Calculated properties

compound; symmetry; system; method; remark; result; observed
Cu3InC; Pm-3m; -; PBEsol; -; K0 144 GPa; -
KTaO3; Pm-3m; -1.2% uniaxial strain along [001]; LAK; -; "total energy per atom referenced to zero strain 2.838 meV/atom; tension-positive uniaxial stress -5.352 GPa"; -
Ir4NiSi2; R-3m; -; HSE06; -; lowest q = 0 optical phonon frequency ν_opt (minus sign if imaginary) 114.0 cm-1; -
wolframite InTaO4; P2/c; +0.5% biaxial strain in the (001) plane; r2SCAN; -; atomic volume 12.2 A^3/atom; unstrained InTaO4 (P2/c): volume 11.98 Å³/atom (diffraction)
V3Co6Zn2Ga; Immm; -; r2SCAN; -; "calculated density 8.470 g/cm³; mean distance to the closest neighbouring atom 2.461 Å; unit-cell edge length a 4.028 Å; b 5.694 Å; c-axis lattice parameter 12.09 Å; mean separation ⟨d⟩ between gallium and its 8 closest neighbors 2.461 Å"; -
Mg2Bi2O7; C2/m; -; HSEsol; -; K0 89 GPa; -
ZnMgPtSb; F-43m; -; PBEsol; -; formation energy per atom -0.20 eV/atom; -
CaMo2O4; I41/amd; -; LDA; -; magnetic moment 0.00 μB/atom; -
CaTaNbO6; Cm; -; PBEsol; -; static dielectric constant ε0 14.9; -
LaPt2Sn; R-3m; -; PBEsol; doubtful; mean carrier speed at the Fermi energy 6.477 10⁵ m/s; -
Co5Al4Si; P4/mmm; -; PBEsol; without LO-TO splitting; ω_max(Γ) 413 cm-1; -
Sc3RuAg2; P4/mmm; -; PBEsol; -; "elastic stiffness c33 135.7 GPa; elastic stiffness c44 49.31 GPa; ħω_p (directional average) 4.762 eV; ab-plane unscreened plasma frequency 4.552 eV; free-carrier plasma energy in the c direction 5.156 eV; ρ0λ averaged over transport directions 11.18 10⁻¹⁶ Ω m²"; -
Mo3S5Te; Cm; -; HSE06+D3(BJ); -; formation energy per atom -0.94 eV/atom; -
Be2Si2PAs3; C2; -; PET-OMat-S (machine-learned potential); -; formation energy per atom -0.26 eV/atom; -
BaMg2O3; Immm; -0.8% biaxial strain in the (100) plane; rigid-ion Morse (force field); -; atomic volume 13.3 A^3/atom; -
TiTa3C2P2; P3m1; -; WC; -; density of states N(E) averaged over approximately EF ± 0.2 eV 0.263 states/eV per atom; -
LaY2HfO; P4/mmm; -; SCAN+rVV10; -; density of states N(E) averaged over approximately EF ± 0.2 eV 0.985 states/eV per atom; -
MgZnO2; P4/mmm; uniaxial strain ε = -1% along [110]; PBEsol+D3(BJ); -; "total energy per atom referenced to zero strain 0.962 meV/atom; tension-positive uniaxial stress -3.269 GPa"; -
WMoSi3C5; R3m; -; PBEsol; without LO-TO splitting; ω_max(Γ) 803 cm-1; -
MgZnSe2; R3m; -; PET-OMat-S (machine-learned potential); -; "lowest q = 0 optical phonon frequency ν_opt (minus sign if imaginary) 53.03 cm-1; mean phonon thermal conductivity κph at a temperature of 300 K 11.51 W m⁻¹ K⁻¹; lattice thermal conductivity κ⊥ (normal to c) at 300 K 11.86 W m⁻¹ K⁻¹; c-axis phonon thermal conductivity κph at T = 300 K 10.82 W m⁻¹ K⁻¹; Tr(κL)/3 at 300 K with zero isotopic mass variance 12.14 W m⁻¹ K⁻¹"; -
Sn2SSeTe2; P3m1; -2% (0001) biaxial strain; r²SCAN-L; -; density of states N(E) averaged over approximately EF ± 0.2 eV 0.254 states/eV per atom; -
Cd4Te3Se; Amm2; -; r2SCAN; -; formation energy per atom -0.56 eV/atom; -
AlGa2NAs2; Imm2; +2.25% uniaxial deformation along [100], cell otherwise fixed; PBEsol; without LO-TO splitting; ω_max(Γ) 436 cm-1; -
TaNbPd2; P4mm; with the lattice vectors of TaVPd2; HSE06; -; "density of states N(E) averaged over approximately EF ± 0.2 eV 0.418 states/eV per atom; mean carrier speed at the Fermi energy 5.635 10⁵ m/s"; -
RbLiTe; P-6m2; -; PBEsol; -; "elastic stiffness c13 7.18 GPa; elastic stiffness c33 29.89 GPa; elastic stiffness c44 9.34 GPa; Hill-averaged Poisson ratio 0.235; polycrystalline longitudinal sound velocity 3.091 km s⁻¹; transverse elastic wave velocity in the polycrystal 1.819 km s⁻¹"; -
SnGeO4; I-4m2; -2.4% biaxial strain in the (001) plane, other dimensions held; optB86b-vdW; -; "total energy per atom referenced to zero strain 19.01 meV/atom; mean in-plane stress (negative in compression) -10.49 GPa"; -
Ba2Mg3In; R-3m; with the lattice vectors of Ba2Mg3Al; HSE06; without LO-TO splitting; ω_max(Γ) 224 cm-1; -
stannite Cu2CdSiTe4; I-42m; +0.5% biaxial strain in the (001) plane; PBEsol; -; "total energy per atom referenced to zero strain 0.271 meV/atom; mean in-plane stress (negative in compression) 0.318 GPa"; -
KHF2; R-3m; -; HSE06; -; atomic volume 17.4 A^3/atom; KHF2 (I4/mcm): volume 13.68 Å³/atom (diffraction)
V3N; P6322; on the lattice of W3N; MS-B86bl; -; calculated VBM–CBM gap 0.00 eV; unstrained V3N (phase not stated): band gap 0 eV (metallic, no gap)
CuNiGe4; R-3m; -; optPBE-vdW; -; formation energy per atom 0.02 eV/atom; -
Au3NbSeS2Te; Cm; -; PBEsol; -; "polycrystalline longitudinal sound velocity 2.959 km s⁻¹; transverse elastic wave velocity in the polycrystal 1.650 km s⁻¹; θD from the mean sound velocity 183.8 K"; -